Ac3Au3Sb4 (space group I-43d) by r2SCAN, Reuss's bound at 300 K => Reuss bulk modulus at 300 K by r2SCAN 68.1 GPa
CuBe₃AlO₅ (space group P3m1, no. 156) by r2SCAN, Reuss's bound at 300 K => Reuss bulk modulus at 300 K by r2SCAN 199.3 GPa
MgZr(BO3)2 (space group R-3) by r2SCAN, Reuss's bound at 300 K => Reuss bulk modulus at 300 K by r2SCAN 137.5 GPa
B2 NiAl (space group Pm3̄m, no. 221) by r2SCAN, Reuss's bound at 300 K => Reuss bulk modulus at 300 K by r2SCAN 168.3 GPa; vs experiment: bulk modulus = 158 GPa